Relaxed structures from a DFT study of Mo on Zr's site in PbZrO3 (Pbam)

They can include metastable forms and reference structures, such as a clean host or a free molecule. Learned potentials proposed many of the starting structures, and made any amorphous part.

A periodic cell (MoO96Pb32Zr31, charge -3, atomic moments summing to 1 μB), relaxed in r2SCAN:
160
Lattice="0 11.8259 -8.2202 0 -11.8259 -8.2202 -11.8314 0 -8.2202" pbc="T T T"
O -8.841 -0.076 -22.427
Pb -10.586 1.771 -20.795
O -10.585 -1.862 -20.562
O -10.188 4.161 -20.588
O -5.974 -0.079 -18.839
O -8.881 -0.036 -18.575
Zr -10.446 -7.418 -18.514
O -9.049 -3.089 -18.498
Zr -10.312 -1.484 -18.468
Zr -7.472 1.437 -18.485
Zr -10.425 4.449 -18.525
Zr -7.381 -4.455 -18.426
O -11.649 2.818 -18.267
O -5.705 2.758 -18.283
O -6.097 -2.858 -18.241
O -8.703 3.068 -18.245
O -10.936 -7.731 -16.516
Pb -7.132 -1.534 -16.453
Pb -10.628 -10.059 -16.383
O -7.62 -4.668 -16.384
O -10.662 -1.175 -16.431
O -4.79 -1.138 -16.418
O -7.073 1.101 -16.423
Pb -10.62 1.534 -16.438
Pb -4.71 1.485 -16.417
Pb -7.722 4.388 -16.416
O -10.088 4.747 -16.448
O -7.701 7.054 -16.419
Pb -10.121 7.487 -16.431
O -10.607 10.576 -16.435
Pb -7.831 -7.323 -16.268
Pb -10.255 -4.79 -16.144
O -3.159 -3.081 -14.653
O -8.743 3.011 -14.693
Mo -10.209 -7.291 -14.595
O -6.133 -2.78 -14.576
O -11.664 2.808 -14.612
O -5.761 2.805 -14.584
O -8.777 -8.897 -14.533
O -9.185 -3.239 -14.49
O -2.764 3.117 -14.549
O -9.106 8.674 -14.535
Zr -7.438 -10.391 -14.377
O -11.601 -9.028 -14.392
Zr -4.517 -7.399 -14.389
Zr -10.32 -1.512 -14.384
Zr -4.386 -1.455 -14.353
Zr -7.47 1.449 -14.357
Zr -1.536 1.462 -14.374
Zr -10.427 4.448 -14.383
Zr -4.502 4.416 -14.388
Zr -7.349 7.355 -14.373
Zr -10.31 10.379 -14.387
O -11.746 -5.769 -14.319
Zr -7.327 -4.414 -14.324
O -8.841 -0.096 -14.257
O -3.002 0.038 -14.297
O -5.929 -5.923 -14.196
O -5.887 5.919 -14.177
O -0.051 -0.054 -14.11
O -8.815 5.805 -14.067
O -3.012 -5.92 -13.992
O -5.937 -0.008 -13.971
O -2.964 5.904 -13.998
O -8.798 -5.922 -13.815
Pb -10.093 -4.512 -12.366
Pb -1.814 4.395 -12.361
Pb -4.778 -10.311 -12.337
O -7.26 -10.081 -12.3
O -4.287 -7.775 -12.326
Pb -1.845 -7.463 -12.263
Pb -7.738 -7.373 -12.271
Pb -4.14 -4.495 -12.318
O -1.659 -4.089 -12.332
O -7.496 -4.048 -12.28
O -10.552 -1.844 -12.317
O -4.58 -1.827 -12.312
Pb -1.135 -1.463 -12.262
Pb -7.117 -1.414 -12.332
Pb -10.666 1.495 -12.263
O -7.337 1.826 -12.307
O -1.393 1.786 -12.323
O -10.144 4.044 -12.347
O -4.28 4.069 -12.313
Pb -7.721 4.513 -12.316
Pb -4.177 7.302 -12.324
Pb -10.008 7.539 -12.254
O -7.552 7.619 -12.319
O -4.571 9.962 -12.312
Pb -7.098 10.364 -12.287
Pb -4.767 1.506 -12.234
O -3.014 -5.889 -10.66
O -2.991 5.9 -10.653
O -8.858 -5.93 -10.606
O -0.072 -0.075 -10.587
O -5.981 -0.045 -10.645
O -8.879 5.825 -10.487
O -5.901 5.936 -10.49
O -0.061 -5.967 -10.435
O -5.928 -5.928 -10.434
O -8.904 0.014 -10.449
O -3.036 0.051 -10.368
O -11.628 2.684 -10.418
O -0.027 5.893 -10.398
O -3.037 -11.798 -10.339
Zr -1.555 -10.386 -10.293
Zr -1.43 -4.457 -10.274
Zr -7.349 -4.442 -10.26
Zr -10.31 -1.462 -10.273
Zr -4.406 -1.476 -10.271
Zr -1.51 1.449 -10.294
Zr -4.529 4.443 -10.253
Zr -1.451 7.365 -10.271
Zr -4.393 10.342 -10.27
Zr -4.507 -7.397 -10.241
Zr -7.485 1.493 -10.234
O -2.719 -8.669 -10.106
O -0.243 -2.809 -10.124
O -5.676 2.724 -10.15
O -9.051 -3.081 -10.01
O -3.153 -3.079 -10.003
O -2.764 3.095 -10.033
O -3.142 8.737 -9.965
O -0.175 8.938 -9.959
O -6.076 -2.851 -9.947
O -8.756 3.057 -9.9
O -1.207 -10.423 -8.229
Pb -1.63 -7.47 -8.174
O -4.24 -7.111 -8.209
O -1.786 -4.785 -8.226
Pb -4.178 -4.395 -8.223
Pb -7.139 -1.543 -8.207
Pb -1.226 -1.517 -8.234
O -4.769 -1.096 -8.205
O -7.061 1.102 -8.208
O -1.177 1.133 -8.228
Pb -4.665 1.468 -8.226
Pb -1.747 4.358 -8.237
O -4.148 4.751 -8.216
O -1.823 7.002 -8.207
Pb -4.186 7.441 -8.204
Pb -1.168 10.262 -8.201
O -0.195 8.938 -6.465
O -3.181 -3.111 -6.439
O -6.107 -2.856 -6.424
O -2.782 3.084 -6.434
O -0.297 -2.734 -6.315
O -5.677 2.719 -6.272
Zr -1.433 -4.457 -6.151
Zr -1.545 1.45 -6.172
Zr -4.402 -1.493 -6.145
O -2.982 -0.024 -6.098
Zr -1.448 7.348 -6.149
O -0.023 5.89 -6.037
O -0.014 -0.016 -5.807
O -5.951 -0.078 -5.747
Pb -1.16 -1.482 -4.187
O -1.632 -4.095 -4.089
O -1.491 1.741 -4.143
O -0.079 -0.08 -2.39

A periodic cell (MoO48Pb16Zr15, charge -3, atomic moments summing to 1.1 μB), relaxed in r2SCAN with forces of up to 0.15 eV/Å left:
80
Lattice="-5.9157 0 8.2202 5.9157 0 8.2202 0 11.8259 0" pbc="T T T"
O -0.116 8.903 1.764
O 0.195 2.857 2.051
O -0.277 5.714 2.105
O -0.088 11.739 2.293
Pb -1.532 4.488 3.758
Pb 1.243 1.878 3.928
O 1.546 4.278 4.022
Pb 1.714 7.155 4.046
O -1.345 1.735 4.122
O -1.563 7.657 4.114
O 1.245 10.028 4.113
Pb -1.159 10.468 4.114
O 2.931 5.99 5.765
O -0.196 11.632 5.938
O -3.061 0.153 6.036
O -3.053 5.995 5.977
O 0.034 5.956 5.992
O 2.912 0.036 6.059
Zr 4.362 1.494 6.137
Zr 1.541 10.382 6.127
Zr -1.537 1.53 6.158
O 0.257 2.757 6.215
O 3.135 3.134 6.172
Zr 1.426 4.461 6.181
Zr -1.43 7.395 6.205
O -2.9 8.952 6.187
Zr -4.328 10.381 6.189
O 2.849 8.812 6.472
O -2.827 3.094 6.562
O -0.014 8.865 6.569
O -4.997 4.192 8.146
Pb -1.146 10.348 8.122
O -1.106 1.182 8.198
O 4.689 1.405 8.204
Pb 1.235 1.535 8.211
Pb -4.687 1.799 8.188
O 1.684 4.66 8.205
O 4.199 7.026 8.205
Pb 1.682 7.528 8.158
Pb 4.816 10.311 8.19
O -4.661 10.644 8.221
O 1.215 10.781 8.209
Pb 4.44 4.513 8.314
O -1.712 7.12 8.269
Pb -1.868 4.518 8.43
Pb -4.207 7.097 8.499
O -0.053 8.949 9.924
O 2.829 8.805 9.977
O -2.826 3.03 10.115
Mo -4.326 4.573 10.097
O 0.262 2.739 10.154
O 3.241 3.213 10.191
O -3.151 8.661 10.157
Zr -1.535 1.448 10.253
Zr 4.407 1.475 10.264
Zr 1.421 4.462 10.254
Zr -1.368 7.449 10.338
Zr 4.436 7.428 10.269
Zr -4.357 10.339 10.267
Zr 1.526 10.406 10.277
O 2.897 0.102 10.356
O -2.961 11.797 10.358
O 0.013 5.921 10.458
O -0.068 11.741 10.569
O 2.869 5.979 10.671
O -2.793 5.898 10.853
O -1.363 1.671 12.29
O 1.568 4.087 12.329
O 1.297 10.03 12.318
Pb 1.157 1.594 12.35
Pb -1.733 4.463 12.432
Pb 1.793 7.377 12.417
O -1.455 7.824 12.361
Pb -1.137 10.443 12.398
O -0.097 11.738 14.103
O -0.068 5.852 14.181
O 0.232 2.685 14.318
Zr 1.47 4.441 14.336
Zr -1.398 7.419 14.379
O -0.134 9.007 14.619

A periodic cell (MoO48Pb16Zr15, charge -4, atomic moments summing to 1.7 μB), relaxed in r2SCAN with forces of up to 0.12 eV/Å left:
80
Lattice="-5.9157 0 8.2202 5.9157 0 8.2202 0 11.8259 0" pbc="T T T"
O -0.254 9.115 1.874
Zr -1.38 7.394 2.04
Zr -1.485 1.492 2.063
O 0.194 2.833 2.1
O 0.034 5.975 2.199
O 0.033 0.022 2.382
Pb 1.359 1.755 3.826
Pb -1.686 4.509 3.92
Pb -1.111 10.409 4.001
O -1.516 1.768 4.126
O 1.719 4.177 4.063
Pb 1.785 7.261 4.054
O -1.553 7.754 4.081
O 1.316 10.008 4.098
O -2.89 5.894 5.653
O 2.996 5.933 5.809
O 0.053 5.935 5.9
O -0.101 11.697 5.891
O 2.958 0.008 6.101
O -2.986 0.055 6.108
Zr -1.499 1.482 6.138
Zr 1.416 4.447 6.147
Zr 1.542 10.379 6.114
O 0.261 2.754 6.238
Zr -4.415 4.443 6.152
Zr -1.414 7.387 6.172
O -3.008 8.796 6.221
Zr -4.312 10.343 6.187
O 3.189 3.127 6.324
O 2.838 8.785 6.45
O -2.836 3.031 6.544
O -0.056 8.904 6.47
Pb -1.146 10.327 8.128
O -1.078 1.137 8.209
O 4.746 1.377 8.204
Pb 1.246 1.528 8.184
Pb -4.653 1.789 8.204
O -5.068 4.112 8.154
Pb 4.284 4.379 8.214
O 1.681 4.693 8.195
O -1.627 7.117 8.236
O 4.197 7.073 8.198
Pb 1.773 7.491 8.177
Pb 4.781 10.333 8.162
O -4.693 10.613 8.217
O 1.205 10.728 8.207
Pb -1.964 4.528 8.371
Pb -4.296 6.858 8.461
O 3.185 3.132 10.049
O 2.777 8.737 9.991
O -0.129 9.012 10.007
O -2.938 2.842 10.126
Mo -4.333 4.478 10.129
O -3.159 8.642 10.146
O 0.246 2.755 10.195
Zr 1.419 4.454 10.246
Zr -4.33 10.304 10.234
Zr -1.502 1.42 10.253
Zr -1.372 7.425 10.295
Zr 1.558 10.388 10.269
O -2.875 11.704 10.344
O 3.017 11.814 10.318
O 0.082 5.966 10.506
O 2.987 5.918 10.604
O 0.014 11.774 10.604
O -2.816 5.897 10.798
O -1.426 1.649 12.299
O 1.736 4.057 12.299
Pb 1.857 7.41 12.344
O 1.354 10.036 12.32
Pb 1.224 1.597 12.357
Pb -1.785 4.453 12.41
O -1.544 7.786 12.352
Pb -1.097 10.415 12.359
O -0.034 11.761 14.086
O 0.242 2.726 14.24
O 0.048 5.915 14.19
Zr -1.503 1.466 14.348
Zr -1.368 7.407 14.367
O -0.162 9.035 14.569

A periodic cell (MoO96Pb32Zr31, charge -4, atomic moments summing to 1.9 μB), relaxed in r2SCAN:
160
Lattice="0 11.8259 -8.2202 0 -11.8259 -8.2202 -11.8314 0 -8.2202" pbc="T T T"
O -11.643 2.755 -22.558
O -8.914 0.015 -22.442
Pb -10.66 1.603 -20.686
O -10.586 -1.799 -20.575
O -10.171 4.107 -20.531
O -5.992 -0.083 -18.846
O -8.895 -0.028 -18.595
Zr -10.37 -7.373 -18.517
Zr -7.397 -4.439 -18.486
O -9.02 -3.078 -18.535
Zr -10.306 -1.51 -18.481
Zr -7.479 1.443 -18.494
Zr -10.421 4.444 -18.507
O -6.073 -2.871 -18.289
O -5.71 2.746 -18.323
O -11.66 2.814 -18.244
O -8.716 3.055 -18.2
O -10.982 -7.651 -16.459
Pb -7.118 -1.58 -16.458
O -10.069 4.789 -16.451
Pb -10.641 -10.029 -16.415
Pb -7.814 -7.279 -16.398
O -7.501 -4.579 -16.407
O -10.648 -1.225 -16.438
O -4.786 -1.142 -16.438
O -7.072 1.099 -16.438
Pb -10.627 1.51 -16.446
Pb -4.719 1.461 -16.44
Pb -7.705 4.402 -16.435
O -7.713 7.037 -16.442
Pb -10.107 7.477 -16.449
O -10.629 10.604 -16.446
Pb -10.171 -5.199 -16.262
O -3.135 -3.071 -14.68
O -11.666 2.815 -14.672
O -8.722 3.04 -14.715
O -8.791 -8.789 -14.627
O -6.092 -2.784 -14.564
O -5.732 2.756 -14.574
O -9.056 8.74 -14.603
O -2.728 3.17 -14.481
Zr -7.473 -10.343 -14.401
Mo -10.379 -7.402 -14.383
Zr -4.518 -7.393 -14.397
Zr -7.32 -4.413 -14.357
O -9.037 -3.12 -14.397
Zr -10.296 -1.535 -14.399
Zr -4.386 -1.473 -14.359
Zr -7.479 1.442 -14.383
Zr -1.554 1.443 -14.371
Zr -10.423 4.439 -14.384
Zr -4.519 4.416 -14.395
Zr -7.338 7.39 -14.394
Zr -10.317 10.384 -14.402
O -8.871 -0.058 -14.279
O -3.048 0.067 -14.311
O -5.956 5.875 -14.217
O -5.857 -5.872 -14.122
O -0.077 -0.047 -14.097
O -8.852 5.874 -14.062
O -2.995 -5.915 -14
O -5.958 -0.034 -13.998
O -3.066 5.96 -14.007
O -8.75 -5.947 -13.829
Pb -1.698 4.407 -12.51
Pb -4.792 -10.284 -12.378
Pb -10 -4.462 -12.395
Pb -7.129 -1.418 -12.375
O -10.181 3.999 -12.383
Pb -7.643 4.533 -12.408
O -7.444 7.744 -12.379
O -7.308 -10.083 -12.321
O -4.288 -7.773 -12.337
Pb -1.807 -7.457 -12.258
Pb -7.706 -7.337 -12.283
Pb -4.173 -4.539 -12.344
O -1.652 -4.078 -12.339
O -7.471 -4.049 -12.273
O -10.566 -1.821 -12.314
O -4.564 -1.832 -12.317
Pb -4.797 1.538 -12.289
O -7.323 1.766 -12.328
O -1.395 1.753 -12.305
O -4.374 4.08 -12.32
Pb -4.181 7.297 -12.324
Pb -10.025 7.444 -12.325
O -4.574 9.984 -12.338
Pb -7.131 10.396 -12.29
Pb -1.137 -1.487 -12.247
Pb -10.658 1.531 -12.24
O -8.842 5.885 -10.94
O -3.019 -5.884 -10.658
O -0.084 -6.009 -10.564
O -8.854 -5.926 -10.619
O -5.996 -0.075 -10.629
O -0.057 -0.055 -10.584
O -3.058 5.954 -10.617
O -5.923 -5.937 -10.459
O -5.995 5.85 -10.463
O -3.05 -11.768 -10.352
O -8.933 0.041 -10.436
O -3.028 0.034 -10.362
O -11.577 2.691 -10.354
O -0.033 5.883 -10.422
Zr -4.501 -7.409 -10.251
Zr -1.421 -4.476 -10.288
Zr -7.329 -4.442 -10.262
Zr -10.311 -1.454 -10.273
Zr -4.399 -1.484 -10.282
Zr -7.468 1.481 -10.255
Zr -1.542 1.457 -10.275
Zr -4.518 4.432 -10.279
Zr -1.451 7.345 -10.288
Zr -4.392 10.352 -10.297
O -2.711 -8.668 -10.16
O -5.683 2.709 -10.152
O -0.233 -2.821 -10.135
O -9.04 -3.072 -10.033
O -3.12 -3.07 -9.957
O -8.73 3.082 -9.96
O -2.811 3.06 -9.961
O -3.113 8.779 -9.967
O -0.173 8.926 -9.972
O -6.038 -2.881 -9.921
O -1.24 -10.391 -8.225
Pb -1.606 -7.488 -8.189
O -4.278 -7.177 -8.219
O -1.722 -4.824 -8.222
Pb -4.164 -4.374 -8.213
Pb -1.211 -1.557 -8.218
Pb -7.113 -1.516 -8.217
O -4.749 -1.067 -8.22
O -7.081 1.124 -8.216
O -1.189 1.107 -8.226
Pb -4.661 1.475 -8.233
Pb -1.754 4.35 -8.221
O -4.162 4.763 -8.21
O -1.802 7.013 -8.218
Pb -4.18 7.442 -8.243
Pb -1.187 10.233 -8.243
O -3.129 -3.073 -6.479
O -6.036 -2.888 -6.523
O -0.181 8.944 -6.471
O -2.78 3.08 -6.439
O -0.239 -2.824 -6.282
Zr -1.415 -4.497 -6.157
Zr -4.402 -1.478 -6.157
Zr -1.533 1.44 -6.178
O -5.676 2.715 -6.241
Zr -1.445 7.351 -6.156
O -3.018 0.023 -6.074
O -0.014 5.894 -6.027
O -0.046 -0.054 -5.858
O -0.247 -6.129 -5.834
O -6 -0.086 -5.809
Pb -1.137 -1.508 -4.204
O -1.681 -4.095 -4.099
O -1.403 1.76 -4.146
O -0.098 -0.086 -2.36
Zr -1.548 1.439 -2.079

A periodic cell (MoO48Pb16Zr15, charge -3, atomic moments summing to 2.7 μB), relaxed in r2SCAN:
80
Lattice="-5.9157 0 8.2202 5.9157 0 8.2202 0 11.8259 0" pbc="T T T"
O -0.209 9.069 1.847
Zr -1.358 7.374 2.034
O 0.2 2.756 2.147
O 0.049 5.933 2.183
O -0.001 11.811 2.409
Pb 1.207 1.62 4.022
Pb -1.749 4.475 3.981
Pb 1.82 7.308 3.99
Pb -1.112 10.399 4.024
O -1.484 1.745 4.14
O 1.737 4.162 4.081
O -1.544 7.763 4.072
O 1.327 9.995 4.098
O -2.881 5.902 5.658
O 2.987 5.935 5.815
O -0.042 11.756 5.819
O 0.032 5.917 5.948
O -2.961 0.01 6.115
O 2.95 0.034 6.073
Zr -1.381 7.409 6.125
Zr 1.553 10.378 6.122
Zr -1.512 1.46 6.164
O 0.274 2.749 6.229
Zr -4.413 4.445 6.206
Zr 1.431 4.456 6.168
Zr -4.334 10.331 6.183
O 3.221 3.153 6.315
O -3.098 8.712 6.268
O -0.092 8.966 6.426
O -2.799 3.048 6.507
O 2.838 8.787 6.452
O -1.065 1.125 8.213
O 4.743 1.375 8.206
Pb 1.259 1.515 8.198
Pb -4.662 1.761 8.227
O -5.058 4.078 8.206
Pb 4.303 4.382 8.226
O 1.694 4.693 8.207
O 4.202 7.076 8.204
O -1.614 7.19 8.208
Pb 1.793 7.49 8.193
Pb -1.156 10.297 8.191
Pb 4.772 10.293 8.183
O -4.704 10.627 8.213
O 1.193 10.733 8.207
Pb -1.905 4.55 8.266
Pb -4.098 6.975 8.311
O -2.884 2.978 10.002
O 2.798 8.747 9.993
O -0.115 8.998 10
O 3.186 3.126 10.07
Zr -1.52 1.465 10.245
O 0.262 2.745 10.199
Mo -4.453 4.389 10.219
O -3.09 8.73 10.165
Zr -4.332 10.334 10.235
O 2.98 0.001 10.331
Zr 4.41 1.48 10.284
Zr 1.426 4.452 10.253
Zr -1.359 7.41 10.288
Zr 1.554 10.378 10.28
O -2.927 11.797 10.349
O 0.08 5.959 10.495
O -2.921 5.933 10.564
O 2.998 5.914 10.608
O -0.031 11.765 10.617
Pb 1.218 1.611 12.343
O -1.452 1.743 12.287
O 1.729 4.073 12.321
Pb 1.847 7.383 12.344
O -1.568 7.719 12.338
O 1.343 10.016 12.321
Pb -1.113 10.431 12.335
Pb -1.832 4.408 12.378
O -0.042 11.763 14.043
O 0.258 2.727 14.258
O 0.102 5.961 14.28
Zr -1.496 1.473 14.351
Zr -1.381 7.39 14.369
O -0.166 9.013 14.601

A periodic cell (MoO96Pb32Zr31, charge -3, atomic moments summing to 2.7 μB), relaxed in r2SCAN:
160
Lattice="0 11.8259 -8.2202 0 -11.8259 -8.2202 -11.8314 0 -8.2202" pbc="T T T"
O -11.639 2.697 -22.53
O -8.888 -0.006 -22.426
O -10.55 -1.833 -20.552
Pb -10.688 1.564 -20.634
O -10.164 4.143 -20.537
O -5.949 -0.017 -18.874
O -11.752 -5.848 -18.582
O -8.871 -0.054 -18.588
Zr -10.313 -1.515 -18.475
Zr -7.47 1.44 -18.497
Zr -10.43 4.45 -18.495
Zr -10.368 -7.383 -18.44
O -9.127 -3.18 -18.368
O -6.122 -2.797 -18.31
O -11.654 2.81 -18.275
O -5.728 2.792 -18.282
O -8.691 3.083 -18.254
Pb -10.11 7.493 -16.451
Pb -10.641 -10.071 -16.395
O -10.963 -7.743 -16.429
Pb -7.844 -7.241 -16.403
Pb -10.052 -4.818 -16.375
O -7.546 -4.55 -16.436
Pb -7.141 -1.582 -16.43
O -4.785 -1.156 -16.434
O -10.673 -1.145 -16.43
O -7.088 1.129 -16.437
Pb -10.627 1.497 -16.435
Pb -4.73 1.497 -16.439
Pb -7.697 4.384 -16.447
O -10.07 4.748 -16.44
O -7.693 7.035 -16.439
O -10.637 10.607 -16.432
O -8.698 3.075 -14.658
O -8.792 -8.801 -14.614
O -3.155 -3.091 -14.639
O -6.111 -2.785 -14.566
O -11.654 2.807 -14.613
O -5.733 2.789 -14.583
O -9.061 8.739 -14.636
O -9.041 -3.077 -14.459
O -2.744 3.148 -14.532
Zr -7.473 -10.342 -14.403
Mo -10.425 -7.45 -14.397
Zr -4.532 -7.382 -14.397
Zr -7.328 -4.418 -14.356
Zr -10.307 -1.5 -14.382
Zr -4.39 -1.468 -14.362
Zr -7.472 1.45 -14.371
Zr -1.563 1.456 -14.365
Zr -10.423 4.439 -14.375
Zr -4.514 4.433 -14.393
Zr -7.348 7.384 -14.394
Zr -10.308 10.372 -14.383
O -8.89 -0.019 -14.278
O -3.026 0.035 -14.277
O -5.93 5.911 -14.188
O -8.895 -5.884 -14.104
O -5.871 -5.86 -14.146
O -2.989 -5.919 -13.994
O -0.074 -0.067 -14.031
O -5.957 -0.025 -13.994
O -8.861 5.894 -14.031
O -3.01 5.937 -14.004
Pb -4.78 -10.315 -12.39
Pb -10.034 -4.465 -12.412
Pb -7.104 -1.431 -12.352
Pb -1.805 4.406 -12.4
Pb -7.708 4.488 -12.387
O -7.512 7.785 -12.365
O -7.305 -10.014 -12.324
O -4.268 -7.752 -12.333
Pb -1.849 -7.458 -12.306
Pb -7.79 -7.395 -12.33
Pb -4.149 -4.513 -12.327
O -7.543 -4.102 -12.301
O -1.623 -4.101 -12.327
O -10.561 -1.848 -12.307
O -4.586 -1.835 -12.317
Pb -1.147 -1.457 -12.262
Pb -4.78 1.506 -12.267
O -7.319 1.786 -12.32
O -1.441 1.769 -12.295
O -10.179 4.056 -12.342
O -4.287 4.072 -12.314
Pb -10.049 7.392 -12.295
Pb -4.129 7.353 -12.347
O -4.581 9.996 -12.335
Pb -7.11 10.397 -12.317
Pb -10.673 1.559 -12.24
O -8.836 5.901 -10.833
O -8.868 -5.922 -10.61
O -2.973 -5.898 -10.64
O -5.981 -0.053 -10.648
O -0.046 -0.039 -10.621
O -3.006 5.915 -10.642
O -5.905 -5.912 -10.458
O -8.91 0.028 -10.433
O -3.029 0.03 -10.36
O -11.595 2.714 -10.352
O -5.949 5.896 -10.44
O -0.031 5.897 -10.398
Zr -1.552 -10.366 -10.281
Zr -7.344 -4.46 -10.269
Zr -1.427 -4.449 -10.275
Zr -4.407 -1.485 -10.275
Zr -10.308 -1.448 -10.265
Zr -7.461 1.483 -10.252
Zr -1.546 1.456 -10.263
Zr -4.518 4.443 -10.267
Zr -7.349 7.407 -10.31
Zr -1.448 7.362 -10.274
Zr -4.393 10.367 -10.288
Zr -4.497 -7.396 -10.246
O -5.667 2.723 -10.154
O -2.74 -8.686 -10.096
O -0.254 -2.783 -10.077
O -9.05 -3.072 -10.015
O -3.148 -3.082 -9.989
O -6.085 -2.854 -9.977
O -8.705 3.092 -9.979
O -2.782 3.089 -9.983
O -3.154 8.747 -10.002
O -0.18 8.945 -9.963
O -1.214 -10.465 -8.213
Pb -1.609 -7.446 -8.179
O -4.268 -7.106 -8.209
O -1.767 -4.774 -8.215
Pb -4.166 -4.394 -8.206
Pb -7.147 -1.535 -8.231
Pb -1.225 -1.542 -8.197
O -4.766 -1.087 -8.219
O -7.067 1.118 -8.213
O -1.172 1.127 -8.215
Pb -4.672 1.473 -8.221
Pb -1.756 4.371 -8.214
O -4.146 4.777 -8.212
O -1.82 7.024 -8.211
Pb -4.177 7.443 -8.22
Pb -1.172 10.261 -8.22
O -6.086 -2.847 -6.474
O -0.182 8.948 -6.459
O -3.162 -3.089 -6.422
O -2.77 3.108 -6.415
O -0.24 -2.791 -6.316
O -5.676 2.728 -6.26
Zr -1.403 -4.48 -6.154
Zr -4.408 -1.477 -6.161
Zr -1.542 1.452 -6.164
O -3.026 0.031 -6.081
Zr -1.438 7.36 -6.149
O -0.063 -5.965 -6.006
O -0.017 5.894 -6.033
O -5.979 -0.05 -5.775
O -0.06 -0.038 -5.806
Pb -1.152 -1.474 -4.164
O -1.649 -4.099 -4.093
O -1.442 1.779 -4.132
O -0.08 -0.071 -2.388
O -3.022 0.039 -2.135

A periodic cell (MoO48Pb16Zr15, charge +2), relaxed in HSE06 with forces of up to 0.21 eV/Å left:
80
Lattice="-5.9157 0 8.2202 5.9157 0 8.2202 0 11.8259 0" pbc="T T T"
O 0.322 3.056 1.848
O -0.177 8.977 1.807
Mo 1.387 4.522 2.081
O 0.109 5.789 2.122
O 0.031 0.066 2.39
O 1.557 4.221 3.933
Pb 1.117 1.425 4.15
O -1.32 1.841 4.097
Pb -1.853 4.373 4.119
O -1.624 7.674 4.101
O 1.317 10.024 4.106
Pb 1.849 7.457 4.211
Pb -1.103 10.302 4.186
O 0.013 0.013 5.788
O 2.94 5.897 5.79
O -2.987 5.921 5.871
O -2.962 0.014 6.05
O 2.96 0.006 6.024
O 0.031 5.932 6.034
Zr -4.36 10.366 6.146
Zr -1.551 1.48 6.162
Zr 4.371 1.467 6.168
Zr 1.421 4.461 6.179
Zr -1.409 7.354 6.174
Zr 1.555 10.375 6.181
O 0.202 2.826 6.33
O 3.155 3.121 6.259
O 2.739 8.695 6.33
O -0.21 9.022 6.339
O -2.774 3.098 6.403
O -3.142 8.739 6.377
O -1.189 1.212 8.219
O 4.745 1.301 8.244
Pb -4.714 1.538 8.193
Pb 1.145 1.571 8.231
Pb 4.131 4.333 8.218
O 1.758 4.684 8.198
O -1.761 7.088 8.221
O 4.143 7.06 8.21
Pb 1.765 7.446 8.192
Pb -4.112 7.5 8.222
Pb 4.776 10.247 8.188
Pb -1.185 10.274 8.222
O 1.179 10.628 8.217
O -4.731 10.658 8.211
Pb -1.788 4.374 8.334
O -4.2 4.649 8.357
O -3.134 8.736 10.035
O 2.809 8.738 10.035
O -0.161 8.953 10.036
O 0.179 2.829 10.06
O -2.822 3.097 10.119
O 3.178 3.101 10.099
Zr 4.318 1.395 10.292
Zr -1.572 1.474 10.286
Zr 1.419 4.452 10.287
Zr -1.405 7.383 10.271
Zr 4.417 7.441 10.262
Zr -4.365 10.368 10.275
Zr 1.518 10.354 10.284
O 2.93 0.005 10.396
O -0.031 5.875 10.39
O -2.944 11.809 10.417
O -3.032 5.789 10.481
O 2.969 5.908 10.593
O -0.022 11.801 10.622
Pb 1.106 1.484 12.334
O -1.297 1.817 12.332
Pb -1.792 4.406 12.345
O -1.665 7.64 12.31
O 1.326 10.006 12.324
Pb -1.128 10.389 12.347
O 1.616 4.129 12.351
Pb 1.832 7.351 12.397
O -0.02 11.81 14.036
O -0.018 5.861 14.256
Zr 1.431 4.431 14.4
Zr -1.401 7.341 14.378
O 0.219 2.793 14.587
O -0.183 8.969 14.608

A periodic cell (MoO48Pb16Zr15, charge +1, net moment 1 μB), relaxed in HSE06 with forces of up to 0.11 eV/Å left:
80
Lattice="-5.9157 0 8.2202 5.9157 0 8.2202 0 11.8259 0" pbc="T T T"
O -0.183 8.994 1.819
O 0.31 3.077 1.869
Mo 1.458 4.449 2.059
Zr -1.37 7.326 2.05
O 0.085 5.878 2.154
O 0.039 0.076 2.39
O 1.558 4.236 4.05
O -1.31 1.839 4.098
Pb -1.824 4.379 4.083
Pb 1.822 7.337 4.102
O -1.612 7.688 4.101
O 1.309 10.02 4.105
Pb -1.091 10.277 4.146
Pb 1.124 1.437 4.194
O -0.012 0.001 5.797
O -2.998 5.937 5.848
O 2.914 5.934 5.82
O 2.922 0.035 6.036
O -3.007 0.045 6.068
Zr 1.393 4.464 6.149
O -0.027 5.901 6.083
Zr -1.557 1.469 6.158
Zr 4.365 1.455 6.171
Zr -1.425 7.363 6.172
Zr -4.371 10.345 6.152
Zr 1.551 10.349 6.172
O 3.179 3.134 6.271
O 0.209 2.801 6.356
O -2.76 3.107 6.383
O -3.119 8.765 6.389
O 2.793 8.752 6.4
O -0.196 9.009 6.357
Pb -4.713 1.495 8.146
O -1.201 1.208 8.22
O 4.75 1.311 8.242
Pb 1.138 1.559 8.226
Pb -1.811 4.388 8.25
Pb 4.136 4.354 8.222
O 1.781 4.669 8.209
O -1.785 7.074 8.227
O 4.161 7.069 8.215
Pb -4.135 7.442 8.228
Pb 1.815 7.446 8.234
Pb 4.758 10.203 8.204
Pb -1.176 10.28 8.219
O 1.174 10.642 8.218
O -4.734 10.677 8.216
O -4.192 4.715 8.273
O -3.15 8.724 10.05
O -0.178 8.971 10.047
O 0.171 2.828 10.059
O -2.842 3.103 10.117
O 3.195 3.107 10.113
O 2.799 8.74 10.051
Zr 4.334 1.401 10.292
Zr -1.561 1.475 10.284
Zr 1.41 4.446 10.277
Zr -1.4 7.377 10.27
Zr 1.542 10.344 10.275
Zr -4.363 10.369 10.275
O 2.944 0.006 10.386
O -0.01 5.898 10.377
O -2.934 11.806 10.41
O -3.047 5.823 10.522
O 2.966 5.921 10.596
O -0.03 11.81 10.622
O -1.315 1.808 12.333
O 1.627 4.125 12.332
Pb 1.869 7.363 12.301
O -1.675 7.646 12.306
O 1.32 10.025 12.322
Pb -1.119 10.397 12.302
Pb 1.105 1.505 12.365
Pb -1.844 4.378 12.404
O -0.038 11.805 14.039
O -0.062 5.846 14.246
Zr 1.419 4.461 14.388
Zr -1.416 7.355 14.364
O 0.242 2.771 14.553
O -0.165 8.959 14.624
